Li2BiSe2Br (R3m)
functional: r²SCAN
theoretical density: 5.00 g cm⁻³
decomposition energy (negative if stable): 9 meV/atom
energy of cohesion: 3.09 eV per atom

Heusler Pd2TiIn
functional: r²SCAN
width of the photon-energy range with indefinite permittivity: 0.00 eV
CIELAB chroma C*_ab: 15
CIELAB L*: 76
CIE a*: -9
b* component in CIE L*a*b* color space: 12
smallest principal value of ħω_p: 3.90 eV

CuGaAl (F-43m)
functional: r²SCAN
width of the photon-energy range with indefinite permittivity: 0.00 eV
CIELAB chroma C*_ab: 24
CIELAB L*: 72
CIE a*: 5
b* component in CIE L*a*b* color space: -24
smallest principal value of ħω_p: 8.41 eV

Lu4C3 (I-43d), temperature: 600, bands: hse06, carriers: electrons, doping: 19
functional: perturbation theory (r²SCAN)
ion-clamped dielectric constant passed to AMSET: 13.9

AgScTe2 (P3m1)
functional: HSE06+D3
ΔE_f: -0.91 eV per atom

Ba2PtP2 (Cmc21)
functional: PBE
volume: 26.9 Å³/atom

zirconium monoarsenide (P63/mmc)
functional: a learned potential, Reuss's bound at 300 K, on a structure that the potential relaxed and DFT didn't
MLFF Reuss bound on the bulk modulus at T = 300 K: 128.5 GPa

B1 baria
functional: HSE06
computed band gap: 3.27 eV
experimental value: band gap 3.95 eV

Zr6AgBi2 (P-62m)
functional: PBEsol
ΔE_f: -0.29 eV per atom

RhSbTe (P213), temperature: 300, grain: 50
functional: Boltzmann equation in PET-MAD (on a structure that the potential relaxed and DFT didn't)
mean LTC at 300 K (phonon Boltzmann equation, machine-learned force field): 17.60 W m-1 K-1
lattice thermal conductivity along the most conductive direction at 300 K from the Boltzmann transport equation with a machine-learned potential: 17.60 W m-1 K-1
MLIP-BTE phonon thermal conductivity at 300 K, minimised over all directions: 17.6 W m-1 K-1
ratio of largest to smallest principal lattice thermal conductivity at 300 K from the phonon Boltzmann equation with a machine-learnt potential: 1.00
directionally averaged lattice thermal conductivity κ_L of the isotopically pure crystal at 300 K from the phonon BTE with an ML potential: 18.50 W m-1 K-1
average phonon linewidth as a percentage of frequency at 300 K from a BTE calculation with a machine learning potential (MLP): 0.2 %

NaAlGeO4 (P63)
functional: r²SCAN+rVV10
total magnetic moment per atom: 0.00 μ_B/atom

Li4Si2B2O9 (P1)
functional: r²SCAN
volume: 8.9 Å³/atom

Ra2NiPdH6 (I4/mmm)
functional: r²SCAN
ΔE_f: -0.44 eV per atom

Tl2FeGaSe4 (I-42m)
functional: r²SCAN+rVV10
DOS effective mass of electrons m_de: 0.69 mₑ
smallest principal value of the conduction-band effective mass tensor: 0.84 mₑ
largest principal value of the conduction-band effective mass tensor: 0.99 mₑ
energy of the next band above the CBM at the same k-point, relative to the CBM: 0.27 eV
hole DOS mass: 2.17 mₑ
m_h* along the lightest direction: 0.83 mₑ

Sc2NCl2 (P-3m1)
functional: r²SCAN+rVV10
computed band gap: 0.00 eV

Ba2GaTaO6 (Fm-3m)
functional: r²SCAN, averaged at 300 K
avg. m_h*: 2.03 mₑ

Mg2RhAs (Fm-3m)
functional: PBEsol
volume: 16.3 Å³/atom

Ti2NiB2 (Cmmm)
functional: r²SCAN
remark: the magnetic order is undecided
total magnetic moment per atom: 0.00 μ_B/atom

PI3 (P63cm), gap: HSE06
functional: the Bethe-Salpeter equation (on r²SCAN's bands, from HSE06's gap)
first bright exciton energy (based on the HSE06 gap): 2.55 eV

Cr2GaN (P63/mmc)
functional: r²SCAN+rVV10
theoretical density: 6.77 g cm⁻³
decomposition energy (negative if stable): 31 meV/atom
energy of cohesion: 4.33 eV per atom
N(E_F): 0.48 per eV per atom
experimental value: density 6.82 g/cm³ (hexagonal, calculated from lattice parameters)

BaZnPF (P4/nmm)
functional: r²SCAN+rVV10
volume: 20.0 Å³/atom
experimental value: volume 20.42 Å³/atom (293 K, diffraction)

RbSbTe2 (R-3m)
functional: r²SCAN+rVV10
min ω_opt(Γ): 54 cm⁻¹
highest zone-centre vibrational frequency including the LO shift: 165 cm⁻¹

Zr2CuSb3 (P-4m2)
functional: PBEsol, quasi-harmonic to first order
PBEsol coefficient of linear thermal expansion (CLTE) at 300 K, averaged over the three axes: 10.8 10⁻⁶/K
linear thermal expansivity α averaged from 300 K to 1000 K using the PBEsol functional: 11.2 10⁻⁶/K
PBEsol Grüneisen parameter γ at 300 K: 1.76
isochoric thermal pressure coefficient at 300 K calculated with the PBEsol functional: 3.32 MPa/K

SrPd2Ge2 (I4/mmm)
functional: r²SCAN
width of the photon-energy range with indefinite permittivity: 0.00 eV
CIELAB chroma C*_ab: 18
CIELAB L*: 75
CIE a*: 5
b* component in CIE L*a*b* color space: 17
smallest principal value of ħω_p: 5.36 eV

RbCdScTe3 (Cmcm), temperature: 300
functional: PET-OMAD, anharmonic (SCPH), on a structure that the potential relaxed and DFT didn't
lowest static phonon frequency in the supercell at 300 K (SCPH, machine-learned potential): 14 cm⁻¹
static-limit frequency of the lowest-lying mode that doubles the unit cell, from SCPH at 300 K with a machine-learned force field: 14 cm⁻¹
lowest static optical phonon frequency at Γ, if that mode is polar (SCPH, ML potential, 300 K): 34 cm⁻¹
σ^A (300 K, SCPH, MLIP, incl. zero-point motion): 0.29
F_vib(300 K, SCPH, MLIP): -67.8 meV/atom
lowest temperature of dynamical stability from SCPH with an MLIP: 0.0 K

ilmenite cadmium metastannate (R-3), carriers: holes
functional: HSE06 with spin-orbit coupling where it matters, averaged at 300 K
⟨m_h*⟩ (HSE06): 3.83 mₑ

BaBi3Po6 (R-3m)
functional: r²SCAN+rVV10, from the optical spectrum
intraband plasma frequency: 1.65 eV

CsNaHfF6 (P63mc)
functional: r²SCAN+rVV10
volume: 19.6 Å³/atom

HfMoRh2Ge2 (P21/m)
functional: r²SCAN
volume: 15.5 Å³/atom

hexagonal KSF
functional: r²SCAN
remark: without LO-TO splitting
top zone-centre optical mode: 796 cm⁻¹
experimental value: K2SiF6 (Fm-3m): highest zone-centre phonon 740 cm⁻¹ (powder, infrared absorption in Nujol mull)

LuRuSi (Pnma)
functional: r²SCAN
width of the photon-energy range with indefinite permittivity: 0.00 eV
CIELAB chroma C*_ab: 2
CIELAB L*: 74
CIE a*: -1
b* component in CIE L*a*b* color space: 2
smallest principal value of ħω_p: 2.17 eV

beta-tantalum oxide nitride
functional: r²SCAN+D4
total magnetic moment per atom: 0.00 μ_B/atom